First-principles data

Task: estimate the r²SCAN+rVV10 result for rhombohedral Ge3 P1 Te4 Y8 (R-3m).
Answer: modulus of rigidity 47.0 GPa, Young's modulus 115 GPa, Poisson's coefficient ν 0.23, crystal density 5.66 g/cm^3, bulk modulus 69.9 GPa and universal anisotropic index 0.62

Task: estimate the r²SCAN result for rhombohedral Ce1 Li8 O6 (R-3).
Answer: modulus of rigidity 52.2 GPa, Young's modulus 130 GPa, Poisson's coefficient ν 0.24, crystal density 3.35 g/cm^3, bulk modulus 84.2 GPa and universal anisotropic index 0.62

Q: What does r²SCAN give for rhombohedral Au6 Ba12 Rh1 (R-3)?
A: The modulus of rigidity is 8.0 GPa, the Young's modulus is 21.3 GPa, the Poisson's coefficient ν is 0.33, the crystal density is 5.98 g/cm^3, the bulk modulus is 20.6 GPa and the universal anisotropic index is 0.55.

Q: What does r²SCAN give for CsLi2BS3 (Pnma)?
A: The modulus of rigidity is 12.3 GPa, the Young's modulus is 31.5 GPa, the Poisson's coefficient ν is 0.28, the crystal density is 2.60 g/cm^3, the bulk modulus is 23.5 GPa and the universal anisotropic index is 0.55.

Task: estimate the r²SCAN+rVV10 result for trigonal Bi4 Si1 Te7 (P-3m1).
Answer: modulus of rigidity 20.9 GPa, Young's modulus 51.3 GPa, Poisson's coefficient ν 0.23, crystal density 7.34 g/cm^3, bulk modulus 30.0 GPa and universal anisotropic index 1.5

Q: What does r²SCAN give for orthorhombic Lu1 Pt2 Si1 (Pnma)?
A: The modulus of rigidity is 65.3 GPa, the Young's modulus is 174 GPa, the Poisson's coefficient ν is 0.33, the crystal density is 14.6 g/cm^3, the bulk modulus is 166 GPa and the universal anisotropic index is 0.39.

Q: What does r²SCAN+U give for orthorhombic SmMnO3?
A: The modulus of rigidity is 75.2 GPa, the Young's modulus is 196 GPa, the Poisson's coefficient ν is 0.30, the crystal density is 7.12 g/cm^3, the bulk modulus is 159 GPa and the universal anisotropic index is 0.47.
Measurements on SmMnO3 (Pnma) find a bulk modulus of 149 GPa (orthorhombic perovskite, 300 K, synchrotron powder XRD in diamond anvil cell).

Q: What does r²SCAN give for cubic Hf1 Mn4 Nb1 (F-43m)?
A: The modulus of rigidity is 88.5 GPa, the Young's modulus is 199 GPa, the Poisson's coefficient ν is 0.13, the crystal density is 8.77 g/cm^3, the bulk modulus is 89.2 GPa and the universal anisotropic index is 0.01.

Q: What does r²SCAN give for β-ZnP2 (P21/c)?
A: The modulus of rigidity is 47.1 GPa, the Young's modulus is 117 GPa, the Poisson's coefficient ν is 0.24, the crystal density is 3.59 g/cm^3, the bulk modulus is 75.5 GPa and the universal anisotropic index is 0.38.
Measurements on ZnP2 (P21/c) find a density of 3.55 g/cm³ (β, monoclinic) and a bulk modulus of 64.5 GPa (single crystal, ultrasonic velocities). Measurements on ZnP2 (P41212) find a shear modulus of 39.3 GPa (single crystal, ultrasonic velocities).

Q: What does r²SCAN give for ScPt2Sn (Cmcm)?
A: The modulus of rigidity is 47.4 GPa, the Young's modulus is 128 GPa, the Poisson's coefficient ν is 0.35, the crystal density is 12.4 g/cm^3, the bulk modulus is 138 GPa and the universal anisotropic index is 1.0.

Q: What does r²SCAN give for orthorhombic As1 O5 P1 (P2_12_12_1)?
A: The modulus of rigidity is 76.4 GPa, the Young's modulus is 189 GPa, the Poisson's coefficient ν is 0.24, the crystal density is 3.92 g/cm^3, the bulk modulus is 112 GPa and the universal anisotropic index is 1.5.

Q: What does r²SCAN+rVV10 give for tetragonal As1 Ba1 Pd2 (I4_1/amd)?
A: The modulus of rigidity is 17.5 GPa, the Young's modulus is 48.5 GPa, the Poisson's coefficient ν is 0.39, the crystal density is 6.54 g/cm^3, the bulk modulus is 69.2 GPa and the universal anisotropic index is 5.3.

Q: What does r²SCAN give for tetragonal In4 Mg3 Zr1 (I4/mmm)?
A: The modulus of rigidity is 23.4 GPa, the Young's modulus is 62.2 GPa, the Poisson's coefficient ν is 0.33, the crystal density is 5.88 g/cm^3, the bulk modulus is 61.5 GPa and the universal anisotropic index is 0.94.

Task: estimate the r²SCAN result for Sc5Zr2 (C2/c).
Answer: modulus of rigidity 37.9 GPa, Young's modulus 95.3 GPa, Poisson's coefficient ν 0.26, crystal density 3.97 g/cm^3, bulk modulus 65.6 GPa and universal anisotropic index 0.03

Task: estimate the r²SCAN result for orthorhombic Ca4 Ga3 Pt1 (Pmm2).
Answer: modulus of rigidity 22.2 GPa, Young's modulus 56.9 GPa, Poisson's coefficient ν 0.28, crystal density 4.62 g/cm^3, bulk modulus 42.0 GPa and universal anisotropic index 1.2

Task: estimate the r²SCAN result for YCo12B6 (R-3m).
Answer: modulus of rigidity 117 GPa, Young's modulus 297 GPa, Poisson's coefficient ν 0.27, crystal density 7.71 g/cm^3, bulk modulus 214 GPa and universal anisotropic index 0.24

Task: estimate the r²SCAN result for monoclinic Cu1 Ga5 S8 (C2).
Answer: modulus of rigidity 32.1 GPa, Young's modulus 79.8 GPa, Poisson's coefficient ν 0.24, crystal density 3.84 g/cm^3, bulk modulus 51.9 GPa and universal anisotropic index 0.85

Q: What does r²SCAN give for tetragonal Ce1 Ru1 Si1 (P4/nmm)?
A: The modulus of rigidity is 49.4 GPa, the Young's modulus is 123 GPa, the Poisson's coefficient ν is 0.25, the crystal density is 7.31 g/cm^3, the bulk modulus is 75.0 GPa and the universal anisotropic index is 1.5.

Task: estimate the r²SCAN result for tetragonal Au1 Cu8 (I4/mmm).
Answer: modulus of rigidity 53.6 GPa, Young's modulus 145 GPa, Poisson's coefficient ν 0.35, crystal density 10.7 g/cm^3, bulk modulus 163 GPa and universal anisotropic index 1.3

Q: What does r²SCAN give for cubic Hf2 Rh1 (Fd-3m)?
A: The modulus of rigidity is 51.1 GPa, the Young's modulus is 138 GPa, the Poisson's coefficient ν is 0.35, the crystal density is 13.1 g/cm^3, the bulk modulus is 153 GPa and the universal anisotropic index is 0.01.

Q: What does r²SCAN+rVV10 give for cubic Ba6 Bi2 N1 O1 (Fm-3m)?
A: The modulus of rigidity is 25.7 GPa, the Young's modulus is 64.1 GPa, the Poisson's coefficient ν is 0.25, the crystal density is 6.49 g/cm^3, the bulk modulus is 42.3 GPa and the universal anisotropic index is 0.00.

Task: estimate the r²SCAN result for orthorhombic C7 Cr2 Sc5 (Cmmm).
Answer: modulus of rigidity 104 GPa, Young's modulus 255 GPa, Poisson's coefficient ν 0.22, crystal density 4.17 g/cm^3, bulk modulus 154 GPa and universal anisotropic index 0.75

Q: What does r²SCAN give for monoclinic As4 Hf7 (C2/m)?
A: The modulus of rigidity is 75.8 GPa, the Young's modulus is 194 GPa, the Poisson's coefficient ν is 0.28, the crystal density is 12.2 g/cm^3, the bulk modulus is 145 GPa and the universal anisotropic index is 0.62.

Task: estimate the r²SCAN result for orthorhombic Ba1 Zn2 (Imma).
Answer: modulus of rigidity 8.7 GPa, Young's modulus 24.0 GPa, Poisson's coefficient ν 0.37, crystal density 5.76 g/cm^3, bulk modulus 31.0 GPa and universal anisotropic index 2.0

Task: estimate the r²SCAN result for AuSnAs2 (C2/m).
Answer: modulus of rigidity 33.1 GPa, Young's modulus 85.1 GPa, Poisson's coefficient ν 0.29, crystal density 8.57 g/cm^3, bulk modulus 62.4 GPa and universal anisotropic index 2.5

Q: What does r²SCAN give for CaYMg14 (P-6m2)?
A: The modulus of rigidity is 9.1 GPa, the Young's modulus is 25.3 GPa, the Poisson's coefficient ν is 0.39, the crystal density is 1.98 g/cm^3, the bulk modulus is 36.9 GPa and the universal anisotropic index is 16.

Task: estimate the r²SCAN result for Sc2NiPtGa4 (Amm2).
Answer: modulus of rigidity 62.8 GPa, Young's modulus 161 GPa, Poisson's coefficient ν 0.28, crystal density 8.01 g/cm^3, bulk modulus 124 GPa and universal anisotropic index 0.77

Task: estimate the r²SCAN result for monoclinic Cu3 K1 Se2 (C2/m).
Answer: modulus of rigidity 16.3 GPa, Young's modulus 43.4 GPa, Poisson's coefficient ν 0.33, crystal density 5.46 g/cm^3, bulk modulus 42.7 GPa and universal anisotropic index 3.1

Task: estimate the r²SCAN result for clinoenstatite (MgSiO3) (P21/c).
Answer: modulus of rigidity 78.6 GPa, Young's modulus 193 GPa, Poisson's coefficient ν 0.22, crystal density 3.21 g/cm^3, bulk modulus 113 GPa and universal anisotropic index 0.28
Experimentally, it has a density of 3.19 g/cm³ (clinoenstatite, theoretical density) and a bulk modulus of 111 GPa (clinoenstatite, 300 K). Experimentally, MgSiO3 (enstatite, Pbca) has a Poisson's ratio of 0.22. Experimentally, MgSiO3 (perovskite, Pnma) has a shear modulus of 184.2 GPa (298 K, Voigt-Reuss-Hill average). Experimentally, MgSiO3 (phase not stated) has a Young's modulus of 90 GPa (ceramic).

Q: What does r²SCAN+rVV10 give for hexagonal Mo3 Se6 Te2 W1 (P-6m2)?
A: The modulus of rigidity is 34.5 GPa, the Young's modulus is 83.5 GPa, the Poisson's coefficient ν is 0.21, the crystal density is 7.62 g/cm^3, the bulk modulus is 37.7 GPa and the universal anisotropic index is 3.5.

Task: estimate the r²SCAN result for tetragonal Ba1 Co1 Mo1 P2 (I-4m2).
Answer: modulus of rigidity 40.2 GPa, Young's modulus 104 GPa, Poisson's coefficient ν 0.30, crystal density 5.92 g/cm^3, bulk modulus 84.5 GPa and universal anisotropic index 0.25

Q: What does r²SCAN give for cubic Pt1 S1 Si1 (P2_13)?
A: The modulus of rigidity is 92.4 GPa, the Young's modulus is 232 GPa, the Poisson's coefficient ν is 0.26, the crystal density is 8.65 g/cm^3, the bulk modulus is 159 GPa and the universal anisotropic index is 0.32.